ZnGeN2 (R-3m) was studied in DFT-LDA, where its formation energy from the elements equals -0.10 eV per atom.
Ni$_4$Zn$_3$Si$_3$ (Pm) was studied in DFT-LDA, where its theoretical electronic band gap equals 0.00 eV.
Within GGA-PBE, BiLaO3 (R3c) is found to have a volume per atom of 17.7 Å³/atom.
Within r2SCAN+D3(BJ), InAl5N3As3 (P3m1) is found to have a theoretical electronic band gap of 0.00 eV.
Within PBE+D3(BJ), ZnSnN$_2$ (P$\bar{6}$m2) is found to have an electronic density of states near the Fermi level (within about 0.2 eV) of 0.264 states/eV per atom.
ScRh$_3$C (Pm$\bar{3}$m) was studied in LDA+U, where its volume per atom equals 13.0 Å³/atom.
Cd$_6$S$_3$Se$_2$Te (P3m1) was studied in MACE-MPA-0 (machine-learned potential), where its G$_H$ equals 13.43 GPa, its Hill Young's modulus E$_H$ equals 36.46 GPa, its elastic constant C$_{11}$ equals 64.62 GPa, its elastic constant C$_{12}$ equals 32.51 GPa, its elastic constant C$_{13}$ equals 29.09 GPa and its elastic constant C$_{33}$ equals 72.72 GPa.
BaHfZn2 (P4/mmm) was studied in SevenNet-l3i5 (machine-learned potential) (remark: doubtful: it relaxed to a cell whose proportions differ from the given one's by over 8%), where its formation energy from the elements equals -0.02 eV per atom.
Pb₄SSeTe₂ (Pm) (at a pressure of 0.5 GPa) was studied in GGA-PBE, where its orientationally averaged effective hole mass (harmonic average) equals 0.330 m_0.
Within PET-MAD-S 1.6 (machine-learned potential), InGaBSb$_3$ (Imm2) is found to have a formation energy from the elements of 0.12 eV per atom.
Within WC, Pd (Cmcm) is found to have an electronic density of states near the Fermi level (within about 0.2 eV) of 1.693 states/eV per atom and an average band velocity magnitude at E$_F$ of 3.111 10⁵ m/s.
Within GGA-PBE, Pb2InNbO6 (Amm2) (+2% biaxial strain in the (100) plane) is found to have a maximum first-shell bond length around oxygen of 2.722 Å and a strain component in the direction normal to (100) of -1.429 %.
HfZrSe$_4$ (P$\bar{4}$m2) was studied in GGA-PBEsol, where its softest optical mode frequency at q = 0 (negative if unstable) equals -48.17 cm^-1.
Within DFT-LDA, ZnS (P6$_3$/mmc) is found to have a volume per atom of 15.8 Å³/atom. As measured, ZnS (10-layer polytype, P63mc) has a volume of 19.76 Å³/atom (diffraction).
Within GGA-PBEsol, Ga$_4$AlAs$_5$ (I$\bar{4}$) ((001)-plane biaxial strain: -1.6%) is found to have a conduction-band effective mass of 0.05 m_0.
Within r2SCAN+rVV10, ScGaO$_3$ (C2/c) is found to have an orientationally averaged effective hole mass (harmonic average) of 2.539 m_0.
Within GGA-PBEsol, InNbS4 (R-3m) (at 5 GPa) is found to have a (V − V$_0$)/V$_0$ of -5.340 %.
Mg$_3$ReH$_7$ (P6$_3$/mmc) was studied in GGA-PBEsol, where its volume per atom equals 9.6 Å³/atom.
Tl$_2$TeI$_6$ (Fm$\bar{3}$m) was studied in MACE-MPA-0 (machine-learned potential) (remark: without LO-TO splitting), where its highest-frequency Γ mode without LO–TO splitting equals 152 cm^-1.
Within HSE06@PBE, SnSiO$_4$ (Pc) ((001)-plane biaxial strain: +1%) is found to have a theoretical minimum vertical band gap of 4.414 eV.
Within r2SCAN+D3(BJ), spinel Y$_2$CdS$_4$ is found to have an orientationally averaged effective hole mass (harmonic average) of 0.567 m_0.
Co2PdNi2 (R-3m) (+1% biaxial strain in the (0001) plane) was studied in EAM (force field), where its strain energy per atom equals 2.209 meV/atom and its mean in-plane stress σ$_∥$ (positive = tensile) equals 2.895 GPa.
Sn$_2$GeSi (R3m) (at 0.5 GPa) was studied in r2SCAN meta-GGA, where its theoretical electronic band gap equals 0.19 eV.
SrScCu$_{10}$ (P6/mmm) (+1.5% [0001] uniaxial strain) was studied in PET-OMat-S (machine-learned potential), where its volume per atom equals 15.1 Å³/atom.